{"compound": "BaSrTi2O6", "space_group": "P4/mmm", "system": "+3% uniaxial strain along [001]", "method": "PET-OMat-S (machine-learned potential)", "mean atomic volume [Å³ per atom]": 13}
{"compound": "N2STh2", "space_group": "I4/mmm, No. 139", "method": "PBEsol", "remark": "doubtful: two programs disagree under PBEsol", "birefringence (n_e − n_o)": -0.198}
{"compound": "GeSi4C5", "space_group": "Cm", "system": "-1.5% uniaxial strain along [010]", "method": "PBE", "E(ε) − E(0) [meV/atom]": 3.458, "uniaxial tensile stress (negative in compression) [GPa]": -6.750}
{"compound": "ordered Hf0.75Zr0.25O2", "space_group": "Amm2, No. 38", "system": "+1.8% shear strain between [010] and [100]", "method": "PBE", "E(ε) − E(0) [meV/atom]": 1.936, "shearing stress (τ) [GPa]": 2.997}
{"compound": "Sr2Cl2BrI", "space_group": "R3m", "system": "+3.6% biaxial strain in the (0001) plane", "method": "PBEsol", "E(ε) − E(0) [meV/atom]": 6.556, "average in-plane stress (σ_xx + σ_yy)/2 (tensile > 0) [GPa]": 0.830}
{"compound": "Mo5Ta", "space_group": "P2/m, No. 10", "method": "PBEsol", "calculated density [g cm⁻³]": 11.65, "mean nearest-neighbour distance [Å]": 2.703, "a [Å]": 2.737, "b-axis length [Å]": 4.449, "lattice parameter c [Å]": 7.733, "lattice angle β of the conventional cell [degrees]": 90.00}
{"compound": "Co2Mo", "space_group": "Fd-3m, No. 227", "system": "on the lattice of TiCo2", "method": "PBE", "electronic density of states near the Fermi level (within about 0.2 eV) [states/eV per atom]": 1.550}
{"compound": "SSeW", "space_group": "Pm, No. 6", "system": "-1.2% biaxial strain in the (001) plane", "lab value": "SSeW (P3m1): optical gap = 1.84 eV (film, 1 layer, photoluminescence band centre)", "method": "HSE06@PBE", "calculated electronic band gap [eV]": 1.3}
{"compound": "BInN2", "space_group": "R-3m, No. 166", "method": "PBE", "remark": "doubtful", "average electronic part of the relative permittivity": 15.74, "static refractive index n(0) averaged over directions": 3.967}
{"compound": "CRu3Zr", "space_group": "Pm-3m, No. 221", "system": "+1.5% shear strain between [001] and [110]", "method": "optB88-vdW", "electronic density of states near the Fermi level (within about 0.2 eV) [states/eV per atom]": 0.327, "E(ε) − E(0) [meV/atom]": 1.281, "shearing stress (τ) [GPa]": 1.984}
{"compound": "CdPbSeTe", "space_group": "R3m, No. 160", "method": "AM05", "mean atomic volume [Å³ per atom]": 28}
{"compound": "Sb2SeTe2", "system": "sheet", "method": "MS2", "remark": "doubtful", "ionization potential (IP) [eV]": 5.0}
{"compound": "W3MoSe4Te4", "space_group": "P3m1", "method": "PW91", "remark": "doubtful: it includes the strain energy of another functional's geometry", "enthalpy of formation [eV/atom]": -0.3}
{"compound": "ordered ZnSe0.5Te0.5", "space_group": "R3m, No. 160", "method": "PET-MAD-S 1.6+D3(BJ) (machine-learned potential)", "remark": "without LO-TO splitting", "highest-frequency Γ mode without LO–TO splitting [cm-1]": 215}
{"compound": "HfSn3O8", "space_group": "I-42m", "system": "at 10 GPa", "method": "r2SCAN", "m_h* (harmonic average over directions) [m_e]": 1.495}
{"compound": "silicon", "space_group": "C2/m, No. 12", "lab value": "Si (Fd-3m): volume = 20.02 Å³/atom (diffraction)", "method": "GFN1-xTB (tight binding)", "mean atomic volume [Å³ per atom]": 23}
{"compound": "HfTiSe4", "system": "sheet, +4% uniaxial strain along a shortest lattice vector", "method": "LDA", "remark": "doubtful", "electronic density of states near the Fermi level (within about 0.2 eV) [states/eV per atom]": 0.120}
{"compound": "AlTh", "space_group": "Cmcm, No. 63", "method": "r2SCAN", "electronic density of states near the Fermi level (within about 0.2 eV) [states/eV per atom]": 0.941, "mean Fermi speed [10⁵ m/s]": 3.662}
{"compound": "HfS4Sn", "space_group": "P3m1, No. 156", "method": "GW (G0W0@PBE)", "calculated min. direct gap [eV]": 2.807}
{"compound": "Co9FeMnPt", "space_group": "P3m1, No. 156", "system": "+2% biaxial strain in the (0001) plane", "method": "LDA (VWN)", "electronic density of states near the Fermi level (within about 0.4 eV) [states/eV per atom]": 1.419, "spin polarization near the Fermi level [%]": -40.77, "largest on-site spin moment [μ_B]": 2.817}
{"compound": "HfN2V", "space_group": "P4/mmm, No. 123", "system": "spins ferromagnetic", "method": "r²SCAN+rVV10", "electronic density of states near the Fermi level (within about 0.4 eV) [states/eV per atom]": 0.401, "spin polarization near the Fermi level [%]": 46.88}
{"compound": "ordered InP0.5Sb0.5", "space_group": "P3m1, No. 156", "method": "PBE", "softest optical mode frequency at q = 0 (negative if unstable) [cm-1]": 38.92}
{"compound": "ordered Sn0.5Ge0.5Se0.25Te0.75", "space_group": "Cm, No. 8", "system": "+1.6% uniaxial strain along [001]", "method": "r2SCAN", "remark": "doubtful", "m_h* (harmonic average over directions) [m_e]": 0.274}
{"compound": "Y2ScNb", "space_group": "Pmm2", "method": "PBE", "enthalpy of formation [eV/atom]": 0.3}
{"compound": "O7Sc2Ti2", "space_group": "Fd-3m, No. 227", "method": "PBEsol", "remark": "doubtful", "calculated electronic band gap [eV]": 2.3}
{"compound": "Ti3TaO8", "space_group": "Immm", "method": "SevenNet-l3i5 (machine-learned potential)", "polycrystalline shear modulus in the Voigt-Reuss-Hill approximation [GPa]": 93.52, "VRH Young's modulus [GPa]": 244.5}
{"compound": "Cr2KLaO6", "space_group": "P4/mmm, No. 123", "system": "at 8 GPa", "method": "r2SCAN", "mean atomic volume [Å³ per atom]": 11}
{"compound": "Fe3Ge2Mn3", "space_group": "P-6m2, No. 187", "system": "-3% uniaxial strain along [0001]", "method": "PBEsol", "magnetic moment [μB/atom]": 1.3}
{"compound": "AlAs5Ga6P2", "space_group": "R3m, No. 160", "method": "r2SCAN", "calculated min. direct gap [eV]": 1.248}
{"compound": "GeTe4V2", "space_group": "I-4m2, No. 119", "method": "PET-OMat-S (machine-learned potential)", "softest optical mode frequency at q = 0 (negative if unstable) [cm-1]": -40.65}
{"compound": "ordered Hg0.25Zn0.75Se", "space_group": "Cm, No. 8", "system": "on the lattice of HgZn3S4", "method": "PBEsol", "remark": "doubtful: the cells may differ in a second way, such as a distortion that only some of them made, so their differences needn't come from the stated change", "calculated min. direct gap [eV]": 0.969}
{"compound": "ordered Sn0.5Ge0.25Si0.25O2", "space_group": "Pm, No. 6", "method": "SevenNet-0+D3(BJ) (machine-learned potential)", "softest optical mode frequency at q = 0 (negative if unstable) [cm-1]": 115.1}